First-principles data

WC gives ordered Sn$_{0.5}$Si$_{0.5}$O$_{2}$ (Cmmm, no. 65) a ΔE$_{f}$ of -2.11 eV per atom.
DFT (PBEsol) predicts that KZrO3 (C2/m) has an electron band mass of 0.99 mₑ.
hybrid DFT (HSE06) gives ordered HfNbCSe$_{0.5}$S$_{0.5}$ (P-6m2, no. 187) ((1+1) SL) (remark: doubtful: it includes the strain energy of another functional's geometry) a ΔE$_{f}$ of -1.16 eV per atom.
PET-OMat-S (machine-learned potential) gives ordered HfTaIn$_{0.5}$Ga$_{0.5}$ (P2/m, no. 10) ((1+1) SL) an atomic volume of 19.6 Å³/atom.
DFT (r2SCAN) predicts that In$_{2}$NbVO$_{8}$ (C2/m, no. 12) ((2+2) SL) has a ΔE$_{f}$ of -2.35 eV per atom.
DFT-LDA predicts that MnCo$_{3}$ (P4/mmm, no. 123) has a magnetization M of 1.89 Bohr magnetons per atom. Experimentally, Co0.75Mn0.25 (alloy, Fm-3m) has a saturation moment per atom of 0.5 μB (magnetisation).
DFT (PBEsol) gives ordered In$_{0.5}$Ga$_{0.5}$As$_{0.25}$P$_{0.25}$Sb$_{0.5}$ (P2, no. 3) ((1+1) SL) a ΔE$_{f}$ of -0.13 eV per atom.
MACE-MPA-0 (machine-learned potential) gives NbAs$_{2}$ (C2/m, no. 12) an atomic volume of 18.1 Å³/atom. When it is measured, the volume is 18.01 Å³/atom (295 K, diffraction).
hybrid DFT (HSE06) gives rutile GeO$_{2}$ (P4$_{2}$/mnm, no. 136) (remark: doubtful: it includes the strain energy of another functional's geometry) a ΔE$_{f}$ of -1.75 eV per atom. In experiments on GeO2 (P42/mnm), the formation enthalpy is -138.7 kcal/mol, or -2.005 eV/atom (tetragonal, 298 K).
SCAN predicts that PtCoO$_{2}$ (R-3m, no. 166) (remark: doubtful: it includes the strain energy of another functional's geometry) has a ΔE$_{f}$ of -1.23 eV per atom.
BEEF-vdW predicts that HoGa$_{2}$ (Fd-3m, no. 227) (remark: doubtful: the cell isn't fully relaxed) has a magnetization M of 1.15 Bohr magnetons per atom.
DFT (r2SCAN) gives ordered Al$_{0.5}$Ga$_{0.5}$ (C2/m, no. 12) ((2+2) SL) a ρ of 4.566 g/cm^3, an average nearest-neighbor distance of 2.704 Å, a lattice constant a of 8.339 Å, a b of 2.805 Å, a cell parameter along the c axis of 6.015 Å and a conventional unit cell angle β of 90.22 degrees.
PBEsol+DMFT gives MnFeNi4Ga2 (P4/mmm) a maximum PM-phase persistent d-shell moment of 3.344 μB and a maximum short-time (τ = 0) d-shell moment of 3.531 μB.
HISS+SOC predicts that MgCdScN (P2/m, no. 10) ((1+1) SL) has a calculated electronic band gap of 0.00 eV.
SevenNet-l3i5 (machine-learned potential) predicts that ZnCoPd$_{6}$ (P-3m1, no. 164) ((2+2) SL) has a ΔE$_{f}$ of -0.14 eV per atom.
DFT (r2SCAN) gives CuAlBr$_{4}$ (I-4, no. 82) an electron band mass of 0.36 mₑ.
PET-OMAD-S (machine-learned potential) gives LaScPd$_{2}$Ga$_{2}$ (P-3m1, no. 164) a ΔE$_{f}$ of -0.86 eV per atom.
PET-OMat-S (machine-learned potential) gives MnCoPtAl (F-43m, no. 216) a ΔE$_{f}$ of -0.56 eV per atom.
DFT-LDA predicts that Pt$_{2}$Rh$_{2}$CuAl$_{3}$ (Pmmm, no. 47) ((1+1) SL) has an average DOS within approximately ±0.4 eV of the Fermi level of 0.282 states/eV per atom.
DFT (r2SCAN) predicts that Hf2Sn (I4/mcm) has a lattice constant a of 6.873 Å, a cell parameter along the c axis of 5.584 Å, a ρ of 11.98 g/cm^3, an average nearest-neighbor distance of 2.866 Å and an average nearest-neighbor distance around Sn (CN = 10) of 2.933 Å.
hybrid DFT (HSE06) gives IrCd4 (Ccce) a calculated electronic band gap of 0.00 eV.
PET-OMat-S (machine-learned potential) predicts that ordered Cd$_{0.5}$Zn$_{0.25}$Hg$_{0.25}$S (Pc, no. 7) ((2+2) SL) has a G$_{VRH}$ of 20.16 GPa, a Young's modulus E in the Hill approximation of 53.89 GPa, a polycrystalline Poisson's ratio ν (Hill average) of 0.336, a longitudinal sound velocity v$_{l}$ (polycrystalline) of 3.966 km/s, a shear sound speed (polycrystalline) of 1.969 km/s and a Debye temperature from elastic constants of 225.9 K.
AFQMC gives delafossite CuAlO2 (R-3m) a cohesive energy per atom of 5.532 eV per atom.
PET-OMat-S (machine-learned potential) predicts that ordered MnAl$_{0.5}$In$_{0.25}$Ga$_{0.25}$ (P4/mmm, no. 123) ((1+1) SL) has a bulk modulus B of 107 GPa.